DFT results

LiZnBiF6 (P3) | PBEsol | B_0 60 GPa
Yb2ScInO (P4/mmm) | r²SCAN | volume per atom 19.8 Å3/atom
AgCuAl2Se4 (I-42m) | r2SCAN+D3(BJ)-ATM | hole effective mass m_h* harmonically averaged over directions 0.419 m_e
Ag5Sn (P-62m) | HSEsol | calculated band gap E_g 0.00 eV
NaLiNi2O4 (P-1) | WC (remark: doubtful) | magnetic moment per atom 0.25 Bohr magnetons per atom
Ru5Ni (P-6m2), at 5 GPa | r²SCAN | volume per atom 12.9 Å3/atom
Ni3Sn4 (C2/m), at 15 GPa | PBEsol | volume per atom 15.8 Å3/atom; vs lab value: Ni3Sn4 (C2/m) at ambient pressure: volume 17.86 Å³/atom (diffraction)
Rb2GeCl2Br4 (C2/m) | PET-MAD-S 1.6+D3(BJ) (machine-learned potential) (remark: doubtful; without LO-TO splitting) | highest Γ-point phonon frequency 286 cm-1
chalcopyrite AgGaSe2 | PBEsol | stiffness matrix element C44 23.40 GPa | maximum phonon frequency at Γ (simulation cell) 235.7 cm-1 | Poisson's ratio (Voigt–Reuss–Hill average) 0.361 | longitudinal acoustic velocity (polycrystalline average) 3.855 km s⁻¹ | v_t (polycrystal) 1.800 km s⁻¹ | Debye temperature (elastic) 208.2 K; vs lab value: C44 21.2 GPa (inelastic neutron scattering), Debye temperature 156 K (chalcopyrite)
Ag3As11 (Cm), biaxial ε_∥ = +2%, (001) plane | PBEsol | min. optical phonon freq. at Γ (imag. as negative) 37.82 cm-1
YRuIr (Imma), biaxial ε_∥ = +1.5%, (001) plane | OFR2 | near-Fermi-level density of states (DOS, window half-width ≈ 0.2 eV) 0.970 states/eV per atom
AgAl5 (P4/mmm) | r²SCAN | near-Fermi-level density of states (DOS, window half-width ≈ 0.2 eV) 0.342 states/eV per atom | orientationally averaged unscreened plasma frequency 9.580 eV | bare in-plane plasma frequency ω_p,ab 10.52 eV | bare c-axis plasma frequency ω_p,c 7.364 eV | direction-averaged ρλ 7.128 10⁻¹⁶ Ω m² | basal-plane resistivity scaling figure of merit (ρ_0λ) 6.039 10⁻¹⁶ Ω m²
SrRu2Ga3 (P6/mmm), lattice parameters set to CaRu2Ga3 values | HSE06 | calculated band gap E_g 0.00 eV
TaNi2Si2 (Fmmm) | HSE06 | near-Fermi-level density of states (DOS, window half-width ≈ 0.4 eV) 0.288 states/eV per atom | maximum phonon frequency at Γ (simulation cell) 557.6 cm-1
Cu2CdHfSe2Te2 (Fmm2), +0.5% biaxial strain in the (001) plane | GLLB-SC | calculated band gap E_g 1.58 eV
Mo2Al (I4/mmm) | TPSS | near-Fermi-level density of states (DOS, window half-width ≈ 0.2 eV) 0.841 states/eV per atom | mean Fermi speed 3.266 10⁵ m/s
La2RuRhGe2 (P-4m2) | PBEsol | formation energy -0.81 eV/atom
Rb3NbSeTe3 (R3m), biaxial ε_∥ = -1.2%, (0001) plane | r²SCAN | static dielectric constant 8.3
TiCuAl2 (P4/mmm) | OFR2 | formation energy -0.40 eV/atom
RuIrCuAl3 (P2/m) | PBEsol | formation energy -0.39 eV/atom
cubic MgO2, +3% strain along the [001] axis, no transverse cell relaxation | AM05 | calculated direct gap E_g,dir 3.920 eV; vs lab value: MgO2 (Pa-3): optical gap 4.41 eV (nanostructure, UV-Vis absorption)
LiH2N (P-421m) | SevenNet-l3i5+D3(BJ) (machine-learned potential) | min. optical phonon freq. at Γ (imag. as negative) 204.3 cm-1
ZrNb2ReS8 (P3m1) | rVV10 | calculated band gap E_g 0.00 eV
TiPtCuZn (I-4m2) | PBEsol | min. optical phonon freq. at Γ (imag. as negative) 106.2 cm-1
TiAgGa (Amm2) | HSE06 | near-Fermi-level density of states (DOS, window half-width ≈ 0.4 eV) 0.464 states/eV per atom | maximum phonon frequency at Γ (simulation cell) 224.7 cm-1
AuPd2 (Fm-3m) | rSCAN | volume per atom 19.1 Å3/atom
Heusler MnCo2Ge, at 5 GPa | HSE06 | calculated band gap E_g 0.00 eV; vs lab value: MnCo2Ge (L21 Heusler, Fm-3m) at ambient pressure: band gap 0 eV (metallic, no gap)
Ga4PAs2Sb (P-4m2) | PBEsol | electron band mass 0.03 m_e
IrB (P63/mmc) | PBEsol | volume per atom 10.3 Å3/atom
V2Al (Cmcm) | r²SCAN | formation energy -0.20 eV/atom
La3TaO7 (C2221) | PBEsol (remark: without LO-TO splitting) | highest Γ-point phonon frequency 807 cm-1
Ca4P2ClI (R-3m) | r²SCAN | density 2.895 g cm⁻³ | mean distance to the closest neighbouring atom 2.935 Å | cell parameter a 4.243 Å | lattice parameter c 42.45 Å | average distance from the P site to its 6 nearest neighbors 2.833 Å